{"compound": "In8Sn", "space_group": "I4/mmm", "method": "r2SCAN", "atomic volume [Å3/atom]": 27}
{"compound": "Ti2Ir2SiGe", "space_group": "P-6m2", "method": "HSE06", "atomic volume [Å3/atom]": 14}
{"compound": "SbS2", "space_group": "C2/m", "method": "HSE06+D3", "atomic volume [Å3/atom]": 23}
{"compound": "Mg2PbS3", "space_group": "P-3m1", "method": "HSE06", "atomic volume [Å3/atom]": 20}
{"compound": "CsCO", "space_group": "I4/mmm", "method": "r2SCAN", "atomic volume [Å3/atom]": 22}
{"compound": "MgCd3SeTe3", "space_group": "Pm", "method": "PBEsol", "atomic volume [Å3/atom]": 32}
{"compound": "Ag2HgGeSe2Te2", "space_group": "C2", "method": "HSE06", "atomic volume [Å3/atom]": 30}
{"compound": "Hf3AuGa3", "space_group": "C2/m", "method": "PET-OMat-S (machine-learned potential)", "atomic volume [Å3/atom]": 19}
{"compound": "La2Ni2Zn", "space_group": "Immm", "method": "MACE-MPA-0 (machine-learned potential)", "atomic volume [Å3/atom]": 21}
{"compound": "TaNiRh", "space_group": "C2", "method": "PBEsol", "atomic volume [Å3/atom]": 14}
{"compound": "Zr6Ru5Pd", "space_group": "Immm", "method": "PBEsol", "atomic volume [Å3/atom]": 17}
{"compound": "TaTiRu6", "space_group": "Pmm2", "method": "PBEsol", "atomic volume [Å3/atom]": 14}
{"compound": "AuSn", "space_group": "Pnma", "method": "PBEsol", "atomic volume [Å3/atom]": 21, "experimental value": "AuSn (P63/mmc): volume = 22.35 Å³/atom (diffraction)"}
{"compound": "EuZnSbF", "space_group": "P4/nmm", "method": "SevenNet-0 (machine-learned potential)", "atomic volume [Å3/atom]": 22}
{"compound": "TiSn7O16", "space_group": "C2", "method": "HSE06", "atomic volume [Å3/atom]": 12}
{"compound": "RbY2TlS4", "space_group": "P-6m2", "method": "MACE-MPA-0 (machine-learned potential)", "atomic volume [Å3/atom]": 27}